Computed values

compound; symmetry; system; observed; functional; remark; result
FeSi; Pm-3m; +2% biaxial strain in the (110) plane, other dimensions held; -; r²SCAN; -; "average nearest-neighbor distance 2.377 angstrom; min. Fe–1NN distance 2.377 angstrom; longest Fe–neighbour distance in the first coordination sphere 2.408 angstrom"
rhombohedral Ca3La2; R-3m, #166; P = 2 GPa; -; PET-OMat-S (machine-learned potential); without LO-TO splitting; maximum zone-center phonon frequency (no LO-TO splitting) 167 1/cm
spinel CdIn2O4; Fd-3m, #227; under uniaxial strain of +0.5% in the [001] direction; -; r2SCAN+D4; -; "energy difference ΔE with respect to the unstrained lattice 0.092 meV per atom; longitudinal stress in uniaxial tension (+) or compression (−) 0.428 GPa"
Ti6Au4InPb; I4/mmm; -; -; r²SCAN; doubtful: the cells may be in different spin or electronic states, so their differences needn't come from the stated change; "density 10.93 g/cc; average nearest-neighbor distance 2.855 angstrom; cell length a 4.189 angstrom; unit-cell parameter c 24.19 angstrom; average distance between In and its 12 nearest neighbours 3.013 angstrom; average distance between Pb and its 12 nearest neighbours 3.013 angstrom"
β-CdP2; P43212; -; band gap = 2.02 eV (single crystal, 293 K); HSE12+SOC; -; calculated E_g^dir 2.562 eV
Zn2HgTe3; I212121; -; -; PBEsol+D3(BJ); -; density of states within about 0.4 eV of the Fermi energy 0.063 states/eV per atom
cubic TaNiGa; F-43m, #216; under biaxial strain of +2% in the (001) plane, other dimensions fixed; -; PET-OMat-S (machine-learned potential); -; lowest zone-center optical phonon frequency (negative if imaginary) 179.4 1/cm
hexagonal VCrIr3Fe3; P-6m2, #187; -; -; GGA-PBEsol; doubtful; "elastic stiffness c33 496.7 GPa; elastic stiffness c44 160.1 GPa; Hill-averaged Poisson ratio 0.231; polycrystalline P-wave velocity 5.910 km/s; S-wave velocity of the polycrystalline material 3.495 km/s; Debye temperature from elastic constants 501.1 K"